In the lab, Fe2B (I4/mcm) shows a formation enthalpy of -17 kcal/mol (298 K). Within MS2, tetragonal Fe2B (I4/mcm) is found to have a formation energy of -0.2 eV/atom.

When Pt3Sc (Pm-3m) is measured, the formation enthalpy is -380 kJ/mol, or -0.98 eV/atom. Within MS2, Cu3Au-type Pt3Sc is found to have a formation energy of -1.1 eV/atom.

matlockite-type SrClF (P4/nmm) was studied in revTPSS, where its formation energy equals -3.3 eV/atom.

Experimentally, SrCN2 (phase not stated) has a formation enthalpy of -72.5 kcal/mol (298 K). Within HSE06, β-strontium cyanamide is found to have a formation energy of -0.9 eV/atom.

Experimentally, TiAg (P4/nmm) has a formation enthalpy of -3.199 kJ/mol (powder, direct synthesis calorimetry). B11 TiAg (P4/nmm) was studied in PBE, where its formation energy equals -0.1 eV/atom.

Within RPA, intermetallic LuAu2 (I4/mmm, #139) (r2SCAN-optimized structure) is found to have a formation energy of -0.8 eV/atom.

In the lab, SnSe2 (P-3m1) shows a formation enthalpy of -124.7 kJ/mol (298 K). 1T-tin(IV) selenide was studied in BLYP (remark: it relaxed far from the starting structure), where its formation energy equals -0.3 eV/atom.

Measurements on Hg2SO4 (P2/c) find a formation enthalpy of -743.09 kJ/mol (298 K). Within LDA, mercury(I) sulfate (Hg2SO4) (P2/c, #13) is found to have a formation energy of -1.2 eV/atom.

CsTa3O6(SeO3)2 (P-3m1) was studied in RPBE, where its formation energy equals -2.0 eV/atom.

As measured, ThO2 (Fm-3m) has a formation enthalpy of -1227 kJ/mol (298.15 K, quoted from Huber et al.). ThO2 (Fm-3m) was studied in r2SCAN0, where its formation energy equals -4.3 eV/atom.

SmScO3 (Pnma) was studied in vdW-DF2, where its formation energy equals -3.9 eV/atom.

vacancy-ordered double perovskite cesium hexaiodostannate was studied in LDA, where its formation energy equals -0.9 eV/atom.